Computed values

cubic Ag3GeO4 (P-43n) by r2SCAN → maximum atomic magnetic moment μ_max 0.16 μB, μ_0M_s 0.11 T, absolute spin polarisation at the Fermi level 79 %, ferromagnetic stabilization energy relative to the lowest competing magnetic order 10 meV per magnetic atom
hexagonal iron gallium boride Fe6Ga2B (P-62m) by r2SCAN → maximum atomic magnetic moment μ_max 2.70 μB, μ_0M_s 1.68 T, absolute spin polarisation at the Fermi level 71 %, ferromagnetic stabilization energy relative to the lowest competing magnetic order 42 meV per magnetic atom
rhombohedral barium iridium oxide Ba2Ir3O8 (R-3m) by r2SCAN (remark: the magnetic order is undecided) → maximum atomic magnetic moment μ_max 0.25 μB, μ_0M_s 0.00 T, absolute spin polarisation at the Fermi level 0.00 %, ferromagnetic stabilization energy relative to the lowest competing magnetic order -3 meV per magnetic atom
Zr2TaC2 (R-3m) by r2SCAN → maximum atomic magnetic moment μ_max 0.12 μB, μ_0M_s 0.13 T, absolute spin polarisation at the Fermi level 10 %
h-Fe3O4 (Cmcm) by r2SCAN+U → maximum atomic magnetic moment μ_max 3.89 μB, μ_0M_s 0.00 T, ferromagnetic stabilization energy relative to the lowest competing magnetic order -106 meV per magnetic atom [experiment: Fe3O4 (Fd-3m): ordered moment = 3.82 μB (for Fe, A site, polarized neutron diffraction), saturation magnetisation = 0.603 T (bulk value)]
tetragonal intermetallic Ni3Cu (I4/mmm) by r2SCAN → maximum atomic magnetic moment μ_max 0.76 μB, μ_0M_s 0.53 T, absolute spin polarisation at the Fermi level 63 %, ferromagnetic stabilization energy relative to the lowest competing magnetic order 56 meV per magnetic atom
CaCrO3 (Pnma) by r2SCAN → maximum atomic magnetic moment μ_max 1.57 μB, μ_0M_s 0.00 T, ferromagnetic stabilization energy relative to the lowest competing magnetic order -23 meV per magnetic atom [experiment: ordered moment = 1.2 μB (perovskite, for Cr, quoted experimental value)]
AgCr2Se4 (Fd-3m) by r2SCAN → maximum atomic magnetic moment μ_max 2.90 μB, μ_0M_s 0.41 T, absolute spin polarisation at the Fermi level 47 %, ferromagnetic stabilization energy relative to the lowest competing magnetic order 40 meV per magnetic atom